Simulation summary

Task: estimate the DFT (PBEsol) result for coesite (SiO2) (window: 770 1250).
Answer: strongest infrared line between 770 and 1250 cm⁻¹ 1041 cm⁻¹, strength of the strongest infrared line between 770 and 1250 cm⁻¹ 582 km/mol per formula unit, strength per volume of all the infrared lines between 770 and 1250 cm⁻¹ 54.63 km/mol per Å³, share of the strongest infrared line between 770 and 1250 cm⁻¹ in the strength of all 23 % and highest vibration at Γ, without the longitudinal shift 1194 cm⁻¹
Experimentally, SiO2 (P42/mnm) has a highest zone-centre phonon of 966.2 cm⁻¹ (Raman).